ZnCu2SiS4 in Pmn21, #31 by DD-r²SCANH -> theoretical band gap 2.8 eV [experiment: band gap = 3.04 eV (orthorhombic, wurtzite-derived)]
In3AlN3As in P3m1, #156 by RPA@r²SCAN -> formation enthalpy -0.2 eV per atom
PbB2S4 in I422, #97 by PBEsol -> V/N 19 Å³/atom
LaAu2ZnSi in I-4m2 by PBEsol -> formation enthalpy -0.6 eV per atom
Ni3PdO4 in Fmmm, #69 by SCAN+rVV10 (remark: doubtful: it includes the strain energy of another functional's geometry) -> formation enthalpy -1.1 eV per atom
Sn4Cd2SeTe5 in P3m1, #156, in the Sn4Ge2SeTe5 lattice by PBEsol -> mean NN distance 3.028 angstrom, average nearest-neighbor distance at the 6-coordinate Cd site 2.975 angstrom
ZrWGeSi3 in P4mm by BEEF-vdW -> DOS within ~0.2 eV of EF 0.293 states/eV per atom
Cs2HgPo2 in C2/m, #12, uniaxial [001] strain of +1% by PBEsol -> unit-cell parameter a 16.88 angstrom, lattice constant b 5.807 angstrom, lattice constant c 5.331 angstrom, calculated density 5.729 g/cc, mean NN distance 3.207 angstrom, min. Po–1NN distance 2.716 angstrom
Si6CSn2Ge3 in C2 by PBEsol -> formation enthalpy 0.2 eV per atom
CsCaP in P4/nmm, #129, under biaxial strain of +0.5% in the (001) plane by optB88-vdW -> theoretical band gap 1.8 eV
SnB2TiO6 in R-3 by r²SCAN+rVV10 -> V/N 11 Å³/atom
ScBi2O4Br in P4/mmm, #123 by LAK -> electron effective mass m* 0.28 mₑ
CsBeSb in P-6m2 by PBEsol -> lowest zone-center optical phonon frequency (negative if imaginary) 60.05 cm⁻¹
graphite (C) in P63/mmc, #194, uniaxial [1-100] strain of +2% by rVV10 -> V/N 9 Å³/atom [experiment: unstrained C (P63/mmc): volume = 8.82 Å³/atom (diffraction)]
Cu2As in Immm by HSE06 -> theoretical band gap 0.0 eV
V2Co3Ni in Cmmm, #65, pressurized to 2.5 GPa by PBEsol -> lowest zone-center optical phonon frequency (negative if imaginary) 153.4 cm⁻¹
Mg2BeHgZn2Te3S3 in P1, #1 by r2SCAN -> average ε∞ 6.433, direction-averaged n(0) 2.536
Ti3Mo3N4 in P4mm, #99 by PET-OMat-S (machine-learned potential) -> formation enthalpy -1.0 eV per atom
PbSn2ZnS4 in Cm, #8, under biaxial strain of +3% in the (100) plane by HSE06 -> theoretical minimum direct band gap 1.883 eV, energy relative to the unstrained structure 6.304 meV atom⁻¹, average of the two in-plane principal stresses (tension taken as positive) 1.261 GPa
Mo3WN2 in Pmm2, #25, uniaxial [001] strain of -1% by PET-OMat-S (machine-learned potential) -> energy relative to the unstrained structure 1.251 meV atom⁻¹, uniaxial stress (tension positive) -3.245 GPa
Rb2HfF6 in Fm-3m, #225 by HSE06 -> theoretical minimum direct band gap 9.161 eV
Sc2In3AlN6 in Cmmm by HSE06 -> formation enthalpy -0.7 eV per atom
In5GaN6 in P3m1, #156 by LDA (remark: doubtful: it includes the strain energy of another functional's geometry) -> formation enthalpy -0.3 eV per atom
Th4Si3GeSe4 in C2/m, #12 by r2SCAN -> DOS within ~0.4 eV of EF 0.180 states/eV per atom, maximum phonon frequency at Γ (simulation cell) 308.8 cm⁻¹